Computed values

Task: estimate the AM05 result for LiCd2InTe2Se2 (Fmm2).
Answer: volume 30.5 Å³ per atom

Q: What does r2SCAN+SOC give for Mo₄CuPt₃ (#38)?
A: The volume is 14.8 Å³ per atom.

Task: estimate the r²SCAN result for CaMgHgF6 (Imm2).
Answer: volume 12.6 Å³ per atom

Task: estimate the r²SCAN result for Ga₃AsSb₂ (#44).
Answer: volume 26.7 Å³ per atom

Task: estimate the r²SCAN result for Ca2MgAsSb (Cmc21) (at 6 GPa).
Answer: volume 24.9 Å³ per atom

Q: What does HSEsol give for Ni₃C (#167) (+2% uniaxial strain along [11-20])?
A: The volume is 9.3 Å³ per atom.

Q: What does r2SCAN+D3(BJ) give for AlGaP2 (Pmn21)?
A: The volume is 21.2 Å³ per atom.

Q: What does SevenNet-l3i5 (machine-learned potential) give for CaMn₂P₂ (#164) (+0.75% uniaxial strain along [0001])?
A: The volume is 17.0 Å³ per atom.

Q: What does r²SCAN give for ordered In₀.₂₅Al₀.₇₅P (#156)?
A: The volume is 21.8 Å³ per atom.

Task: estimate the PET-OMat-S+D3(BJ) (machine-learned potential) result for MgZn₂Se₂Te (#156).
Answer: volume 25.7 Å³ per atom

Q: What does vdW-DF2 give for RhAg₂ (#139)?
A: The volume is 18.3 Å³ per atom.

Task: estimate the HSE06 result for RbKPdBrCl₃ (#6).
Answer: volume 33.3 Å³ per atom

Q: What does PET-MAD-S 1.6 (machine-learned potential) give for Ta₂Pd₃Ru₃Si₄ (#139)?
A: The volume is 13.9 Å³ per atom.

Q: What does HSE06 give for Pb₄CdSe₅ (#87)?
A: The volume is 28.2 Å³ per atom.

Task: estimate the PBEsol+U result for Hg₂Zn₃S₂Te₃ (#44).
Answer: volume 26.2 Å³ per atom

Task: estimate the MACE-MPA-0 (machine-learned potential) result for CsOsF₆ (#166).
Answer: volume 20.8 Å³ per atom

Task: estimate the LDA result for Sn6STe5 (P-3m1).
Answer: volume 29.1 Å³ per atom

Q: What does PET-OMAD-S (machine-learned potential) give for V2AlC (R-3m)?
A: The volume is 11.8 Å³ per atom.

Q: What does PBEsol give for Al2AsSb (R3m) (+0.5% uniaxial strain along [11-20])?
A: The volume is 26.1 Å³ per atom.

Q: What does r²SCAN give for tetragonal double perovskite Sr₂CaWO₆?
A: The volume is 13.9 Å³ per atom.
Experiment gives Sr2CaWO6 (P21/c) a volume of 13.84 Å³/atom (293 K, diffraction).

Q: What does PET-OMAD-S (machine-learned potential) give for SrAg₂In (#216)?
A: The volume is 23.1 Å³ per atom.

Q: What does SevenNet-l3i5 (machine-learned potential) give for SrPdFeGe₂ (#22)?
A: The volume is 19.5 Å³ per atom.

Task: estimate the r²SCAN result for BaCa2O3 (Immm).
Answer: volume 17.0 Å³ per atom

Q: What does PET-OMAD-S (machine-learned potential) give for ordered Ga₀.₄Al₀.₆Sb (#5)?
A: The volume is 28.9 Å³ per atom.